Computed values

formula	space group	functional	shear modulus [GPa]	Young's modulus [GPa]	Poisson ratio	density [g/cm³]	hydrostatic bulk modulus [GPa]	universal anisotropy index	experiment
Y₂AgGa₈	P4/mmm	r2SCAN meta-GGA	33.4	86.9	0.30	6.62	72.8	0.20	-
SnSbTeSe2	P21/m	r2SCAN+rVV10	9.7	25.7	0.33	5.68	23.0	5.6	-
CuAl	P6̄m2	r2SCAN meta-GGA	61.3	158	0.29	5.66	125	0.20	CuAl (body-centred orthorhombic): Young's modulus = 138 GPa; CuAl (η, C2/m): density = 5.31 g/cm³
TlBiSe₂	R3̄m	r2SCAN+rVV10	22.8	58.1	0.28	8.05	42.9	2.1	bulk modulus = 35.1 GPa (powder, equation of state under pressure)
Rb₂LiPO₄	Cmc2₁	r2SCAN meta-GGA	15.3	40.8	0.33	3.64	39.2	1.6	-
Ca₂SnSe₃	Immm	r2SCAN+rVV10	32.2	80.5	0.25	4.57	54.0	1.1	-
MnMo6Te6	C2/m	r2SCAN+rVV10	19.4	49.9	0.28	7.16	29.0	7.9	-
Rh₄Zn₂SnGe	P4/mmm	r2SCAN meta-GGA	70.6	190	0.34	10.7	199	1.1	-
C20H22N4O6	P-1	r2SCAN+rVV10	4.2	11.4	0.36	1.48	12.7	9.8	-
Sr5MgIn4	P4/mmm	r2SCAN meta-GGA	17.9	44.5	0.24	4.50	28.4	2.1	-
ScAgZn₄	P6/mmm	r2SCAN meta-GGA	42.3	110	0.30	7.15	90.1	0.43	-
CrGe₂	Pnma	r2SCAN meta-GGA	77.5	175	0.13	7.04	78.2	0.10	-